crystal	space group	case	theory	theoretical E_g [eV]	observed
Sc₃C₂	R3̄c	-	HSE	0.00	-
double perovskite tricalcium tungstate	-	+1.2% biaxial strain in the (100) plane	r²SCAN+D3(BJ)-ATM	3.64	unstrained Ca3WO6 (P21/c): band gap 3.6 eV (powder, diffuse reflectance)
ZrS3	P21/m	-	HISS+SOC	2.39	optical gap 2.17 eV (monoclinic, single crystal, optical transmission)
CaLa₂VO₆	R3̄	-	MS-PBEl	0.87	-
CuPt-ordered In₀.₅Al₀.₅P	R3m	-1% biaxial strain in the (0001) plane	GGA-PBEsol	1.16	In0.5Al0.5P (zincblende random alloy, F-43m): smallest direct gap 2.6 eV (film, low-temperature optical absorption)
ScGaAl₂N₄	Pm	at 16 GPa	HSE	4.75	-
La₃Y₃In₃Mg₂Al	Imm2	-	HSE	0.00	-
AlSiCN	P3m1	+1.5% biaxial strain in the (11-20) plane	mBJ	4.32	-
AlPO4	P21	+1.2% biaxial strain in the (001) plane	HSE	7.27	unstrained AlPO4 (phase not stated): optical gap 8.1 eV
PtNbSe₄	P2/m	-	r²SCAN	0.00	-
Ba₄PI₂Br₃	Cm	-	HSE	2.42	-
Na₂Ag₂Br₃I	C2	-	B1WC	3.45	-